Computed values

Measurements on K2PdCl4 (P4/mmm) find an optical gap of 1.83 eV (single crystal, 8 K, optical absorption). When K2PdCl4 (potassium tetrachloropalladate) in P4/mmm, tetragonal is calculated with HSE06, the calculated band gap is 3.12 eV.

We ran PBEsol on a neutral vacancy on the oxygen sublattice (V_O) (site 3 of 3) in SiO2 (silica) in I-4m2, tetragonal (oxygen-rich, 30 atoms/cell) and found that its formation energy is 5.77 eV.

When the (11-20) surface of LiCaGaAs2 in P3m1 (4.2 Å film) is calculated with LDA (remark: doubtful: it includes the strain energy of another functional's geometry), the surface energy is 0.72 J/m2.

When a (10-10)-cut slab of BaTaS3 (about 12 Å thick, with tellurium in place of the outermost sulfur) is calculated with PBE (remark: doubtful), the density of states within about 0.2 eV of the Fermi level is 0.325 states/eV per atom.